Calculated properties

| Crystal | Space group | System | Functional | Mean atomic volume [Å^3/atom] | experimental value |
|---|---|---|---|---|---|
| chalcopyrite AgInS2 | I-42d | - | r²SCAN | 25 | volume = 24.16 Å³/atom (diffraction) |
| BeCd3O4 | P3m1 | - | MACE-MPA-0+D3(BJ) (machine-learned potential) | 14 | - |
| tetragonal LiCuIn₂Se₄ | I4̄ | -1.2% biaxial strain parallel to (001) | PET-OMAD-S (machine-learned potential) | 25 | - |
| CrFeB8 | P2/m | +3% uniaxial strain along [100] | MACE-MPA-0 (machine-learned potential) | 7 | - |
| orthorhombic KAlSTe | Pmm2 | P = 3 GPa | r²SCAN | 30 | - |
| monoclinic GaAl₂PAs₂ | Cm | -2.25% biaxial strain parallel to (001) | GGA-PBE | 22 | - |
| tetragonal silicon carbide | I4̄m2 | +2% biaxial strain parallel to (001) | r²SCAN | 11 | unstrained SiC (R3m): volume = 10.33 Å³/atom (diffraction) |
| HfTi3Ge4Si4 | C2 | - | PET-OMat-S (machine-learned potential) | 16 | - |
| Zr2SnPtS8 | C2/m | +1.2% biaxial strain in the (100) plane | GFN1-xTB (tight binding) | 20 | - |
| trigonal SnSSe | P3̄m1 | -1.6% biaxial strain parallel to (0001) | vdW-DF-cx | 24 | - |
| trigonal GaAlNP | P3m1 | +1% biaxial strain parallel to (0001) | GGA-PBE | 16 | - |
| Y3Ir2Ga2Sb2 | C2/m | +1.5% uniaxial strain along [001] | GGA-PBEsol | 20 | - |